{"compound": "γ-CuBr", "space_group": "F-43m", "system": "+3% biaxial strain in the (001) plane", "method": "rev-vdW-DF2", "remark": "without LO-TO splitting", "highest-frequency Γ mode without LO–TO splitting [cm-1]": 130, "expt.": "unstrained CuBr (F-43m): highest zone-centre phonon 138 cm⁻¹ (single crystal, 80 K, Raman)"}
{"compound": "SiGe", "space_group": "Pm", "method": "MACE-MPA-0 (machine-learned potential)", "remark": "without LO-TO splitting", "highest-frequency Γ mode without LO–TO splitting [cm-1]": 402, "expt.": "Si0.5Ge0.5 (diamond-type random alloy, Fd-3m): highest zone-centre phonon 490 cm⁻¹ (film, 300 K, Raman scattering)"}